Simulation summary

DFT-HSE06 run on AgBiOTe [No. 129] finished: theoretical bandgap energy = 0.57 eV
DFT-HSE06 run on Au2HfTi [No. 99], at 10 GPa finished: electronic density of states near the Fermi level (within about 0.2 eV) = 0.380 states/eV per atom, average Fermi velocity = 5.631 10⁵ m/s
MACE-MPA-0 (machine-learned potential) run on AlAsGaIn2Sb3 [No. 1] finished: compression modulus = 47 GPa
DFT-r2SCAN run on Na2O6SnTe [No. 146], +2% uniaxial strain along [0001] finished: average volume per atom = 13.2 Å3/atom; vs observed: unstrained Na2O6SnTe (P21/c): volume 11.35 Å³/atom (diffraction)
r2SCAN+D3(BJ) run on Ti3Te5Se [P31m] finished: average volume per atom = 26.3 Å3/atom
r2SCAN+rVV10 run on Au2PdZn [No. 99] finished: average volume per atom = 15.7 Å3/atom
DFT-r2SCAN run on GeMgZr2 [No. 123] finished: E_f = -0.33 eV per atom
MACE-MPA-0 (machine-learned potential) run on CdZnSn2O6 [R3] finished: average volume per atom = 12.7 Å3/atom
SCAN+rVV10 run on B2Ir2LaN [No. 139], +1.6% uniaxial strain along [001] finished: theoretical bandgap energy = 0.00 eV
MACE-MPA-0 (machine-learned potential) run on CdPd2Zn6 [No. 189] finished: E_f = -0.20 eV per atom
r2SCAN+SOC run on NbTa2W5 [No. 25] finished: average volume per atom = 16.9 Å3/atom
PET-OMat-S (machine-learned potential) run on tantalum diboride [No. 194] finished: average volume per atom = 9.8 Å3/atom; vs observed: TaB2 (P6/mmm): volume 8.90 Å³/atom (diffraction)
DFT-PBEsol run on BiF6Tl [No. 148], +2.4% biaxial strain in the (10-10) plane finished: lowest q = 0 optical phonon frequency ν_opt (minus sign if imaginary) = 56.44 cm⁻¹, orientationally averaged electronic relative permittivity ε_r,∞ = 3.119, zero-frequency electronic refractive index (directional average) = 1.766
HSE12s run on As2Be2KLi [No. 164], on the lattice of KLiBe2P2 finished: theoretical lowest direct bandgap = 2.147 eV
DFT-HSE06 run on Ca2Cu4SeS3 [Cm] finished: theoretical bandgap energy = 2.18 eV
DFT-PBEsol run on IrRbSe2 [No. 166] finished: average volume per atom = 23.4 Å3/atom
MACE-MPA-0 (machine-learned potential) run on Al2BLaPt2 [No. 123] finished: average volume per atom = 17.8 Å3/atom
DFT-PBEsol run on Rh3Ti [No. 221], +1.5% uniaxial strain along [001] finished: average volume per atom = 13.8 Å3/atom; vs observed: unstrained Rh3Ti (Pm-3m): volume 13.96 Å³/atom (diffraction)
DFT-PBEsol run on I5KLi3Tl [No. 8] finished: E_f = -1.29 eV per atom
DD-RSH-CAM run on H2O2SSc2Se [No. 6] finished: theoretical bandgap energy = 3.57 eV
SOGGA11 run on ZrSiC2 [P3m1] finished: compression modulus = 168 GPa
DFT-r2SCAN run on AlIn5N3P3 [No. 156] finished: lowest q = 0 optical phonon frequency ν_opt (minus sign if imaginary) = 35.63 cm⁻¹
SOGGA11 run on CaPd2Zn2 [No. 69] finished: average volume per atom = 20.2 Å3/atom
GLLB-SC run on InAl3N4 [P3m1], +1.6% biaxial strain in the (0001) plane finished: theoretical bandgap energy = 2.79 eV